First-principles data

HSE06@PBE gives BiSb [R3m] (remark: doubtful: the k-points may have missed a band edge, or a crossing of bands) a calculated largest eigenvalue gap in the neighborhood of the Fermi level of 0.245 eV and a calculated HOMO-LUMO gap of 0.245 eV.
DFT (PBE) predicts that the (001) surface of Fe2TeO6 [P42/mnm] (4.5 Å film) (remark: not the ground state) has a density of states within about 0.2 eV of the Fermi energy of 0.324 states/eV per atom, a spin polarisation near the Fermi level of 33.64 % and a maximum local spin moment of 2.955 μB.
DFT (r2SCAN) gives a neutral B vacancy (site 1 of 2) in ZrNb3B8 [P6/mmm] (24-atom cell) a density of states within about 0.4 eV of the Fermi energy of 0.231 states/eV per atom.
DFT (PBE) predicts that Pd₃Li₃Al₂ [Pmm2] has a density of states within about 0.4 eV of the Fermi energy of 0.401 states/eV per atom.
PBE0@PBE predicts that a two-dimensional crystal of 3R-InSe (1-layer-thick film) has an EA of 3.8 eV. Measurements on InSe (layered, R3m) find an electron affinity of 4.45 eV (few layers).
DFT (PBE) gives V_Bi⁰ (next to 3 Mg and 1 Sn) in MgSnBi₂ [R3m] (relative to the pure elements, supercell of 28 atoms) an E_form of 0.7 eV.
DFT (PBEsol) gives a (101̄1)-oriented Au₄Ag surface [R3̄m] (film 7.4 angstroms in thickness) (remark: doubtful) a density of states within about 0.2 eV of the Fermi energy of 0.323 states/eV per atom.
DFT (LDA) gives B_C in Cr₃TaCN₃ [P3m1] (site fraction 1/4) a ΔE_sub of 0.6 eV.
rev-vdW-DF2 predicts that a two-dimensional crystal of FeCl₃ [P312] (layer count 2) has a maximum local spin moment of 3.827 μB.
DFT (PBEsol) gives the (11-20) surface of FeNiAs4 [R-3m] (8.2 Å film) (remark: doubtful) a work function Φ of 4.8 eV.
DFT (PBE) predicts that a (010)-oriented Ca₂AgGa surface [Amm2] (film 4.1 angstroms in thickness) (remark: doubtful: it includes the strain energy of another functional's geometry) has a surface energy of 0.8 J/m^2.
DFT (PBE) predicts that a (010)-oriented film of TaW (approximately 9 Å thick, {110} in cubic notation, with niobium replacing the outermost tantalum) has a density of states within about 0.2 eV of the Fermi energy of 0.793 states/eV per atom.
WC gives V_O⁰ (site 2 of 8) in CaCdBi₄O₁₂ [Pm] (relative to the pure elements, supercell of 36 atoms) (remark: doubtful: it includes the strain energy of another functional's geometry) an E_form of 0.7 eV.
MACE-MPA-0 (machine-learned potential) predicts that the (110) surface of Heusler FeCo2In [Fm-3m] (8.3 Å film) has a surface energy of 1.5 J/m^2.
DFT (r2SCAN) gives a (110)-oriented cubic AlP surface (film 3.9 angstroms in thickness) a calculated bandgap of 2.7 eV. Measurements on bulk AlP (cubic, F-43m) find a band gap of 2.4 eV (298 K).
DFT (PBE) gives As_Ge in CGeSi₆ [P3m1] (site fraction 1/4) a lattice constant a of 3.705 Å, a lattice parameter c of 12.31 Å, an average distance from the dopant site to its 4 nearest neighbors of 2.395 Å and a relative change in volume per atom of 0.138 %.
DFT (PBEsol) predicts that a (112̄0)-oriented ScZnAlO₄ surface [R3m] (film 6.5 angstroms in thickness) has a surface energy of 0.4 J/m^2.
DFT (PBE) predicts that a (001)-oriented MnP-type ZrTe surface (film 3.5 angstroms in thickness) has a surface energy of 1.0 J/m^2.
DFT (LDA) gives MgZnO2 [P3m1] a calculated bandgap of 1.7 eV. In the lab, Mg0.5Zn0.5O (alloy) shows a band gap of 4.5 eV (film, metastable solid solution).
DFT (r2SCAN) predicts that V_O⁰ (3-fold site) in Cu₂CdSnO₄ [P312] (relative to the pure elements, supercell of 24 atoms) (remark: doubtful: it includes the strain energy of another functional's geometry) has an E_form of 3.7 eV.
HSE03 predicts that CsVF4 [P-62m] has a maximum local spin moment of 1.500 μB.
DFT (PBE) gives Bi_Sb⁰ in a sheet of BiSbSe₂Te (20 atoms/cell) an ionisation energy of 5.4 eV.
DFT (r2SCAN) predicts that N_C in LiC₆ [Cmmm] (site fraction 1/24) (remark: doubtful: it includes the strain energy of another functional's geometry) has a ΔE_sub of 1.4 eV.
MACE-MPA-0+D3(BJ) (machine-learned potential) gives vanadium incorporated on the tungsten sublattice (next to 6 S) in W₂S₃Se [P3m1] (+1% biaxial strain in the (0001) plane, 1/8 doping) a ΔE_sub of 0.1 eV.
DFT (r2SCAN) gives a (100)-oriented CoFe surface [Cmmm] (film 7.0 angstroms in thickness) a magnetization M of 2.4 μB per atom.
DFT (r2SCAN) gives V_Cd⁰ in Cd₂AsP₃ [C2] (24 atoms/cell) a calculated largest eigenvalue gap in the neighborhood of the Fermi level of 1.035 eV and a calculated HOMO-LUMO gap of 0.027 eV.
DFT (PBE) gives the (110) surface of MoB [I41/amd] (5.5 Å film) a work function Φ of 4.7 eV.
DFT (LDA) predicts that a sheet of SnCuO2 [P4mm] (3 layers) (remark: doubtful: the k-mesh, or the interpolation on it, may be too coarse) has a density of states within about 0.2 eV of the Fermi energy of 0.397 states/eV per atom.
HSEsol predicts that SiGe [P3̄m1] has a calculated largest eigenvalue gap in the neighborhood of the Fermi level of 0.778 eV and a calculated HOMO-LUMO gap of 0.778 eV. As measured, Si0.5Ge0.5 (alloy, amorphous) has an optical gap of 1.45 eV (film, hydrogenated a-Si,Ge:H, about 50 at.% Ge, glow discharge, Tauc plot).
DFT (PBE) gives the (11-20) surface of CoAgAs2 [P-3m1] (5.7 Å film) a density of states within about 0.2 eV of the Fermi energy of 0.812 states/eV per atom.
DFT (PBE) gives CaMn₂O₄ [C2/c] a maximum local spin moment of 3.406 μB. In experiments on CaMn2O4 (orthorhombic, Pbcm), the ordered moment is 3.6 μB (for Mn, 4.2 K).
DFT (LDA) predicts that the (11-20) surface of CoPd [R-3m] (6.7 Å film) has a magnetization M of 1.1 μB per atom.